{"compound": "GeSeSnTe", "space_group": "Pmc2_1", "method": "LDA", "volume [Å³ per atom]": 26}
{"compound": "HfMo3S8", "space_group": "P-6m2", "method": "LDA", "volume [Å³ per atom]": 18}
{"compound": "rock-salt SnP", "space_group": "Fm-3m", "system": "+1.5% uniaxial strain along [001]", "method": "PET-MAD-S 1.6 (machine-learned potential)", "volume [Å³ per atom]": 22}
{"compound": "MgFeNi4O8", "space_group": "F-43m", "method": "PBE+U", "volume [Å³ per atom]": 10}
{"compound": "BiS3Sb", "space_group": "C2", "system": "(001) plane strained biaxially by +2%", "method": "GGA-PBEsol", "volume [Å³ per atom]": 25}
{"compound": "germanium-I", "method": "GGA-PBE", "volume [Å³ per atom]": 24, "experiment": "volume = 22.63 Å³/atom (298 K, diffraction)"}
{"compound": "TiTaRu2", "space_group": "P2/m", "method": "PET-OMat-S (machine-learned potential)", "volume [Å³ per atom]": 16}
{"compound": "CrNiSe2", "space_group": "P-3m1", "system": "at 7.5 GPa", "method": "GGA-PBEsol", "volume [Å³ per atom]": 15}
{"compound": "rhombohedral tungsten disulfide", "method": "r²SCAN+rVV10", "volume [Å³ per atom]": 18, "experiment": "volume = 17.74 Å³/atom (diffraction)"}
{"compound": "AgCu7O4", "space_group": "P2/m", "method": "GGA-PBE", "volume [Å³ per atom]": 14}
{"compound": "AgCl6Cs2Y", "space_group": "Fm-3m", "method": "GGA-PBEsol", "volume [Å³ per atom]": 30}
{"compound": "NbW3", "space_group": "Fm-3m", "method": "GGA-PBE", "volume [Å³ per atom]": 17}
{"compound": "InB3Sb4", "space_group": "R3m", "method": "GGA-PBE", "volume [Å³ per atom]": 23}
{"compound": "Bi4GeTe7", "space_group": "P-3m1", "method": "rVV10", "volume [Å³ per atom]": 35}
{"compound": "cubic perovskite SRO", "method": "LAK", "remark": "doubtful", "volume [Å³ per atom]": 13, "experiment": "SrRuO3 (Pnma): volume = 12.08 Å³/atom (diffraction)"}
{"compound": "rock-salt silver fluoride", "space_group": "Fm-3m", "system": "(110) plane strained biaxially by +0.5%", "method": "AM05", "volume [Å³ per atom]": 15, "experiment": "unstrained AgF (Fm-3m): volume = 14.89 Å³/atom (diffraction)"}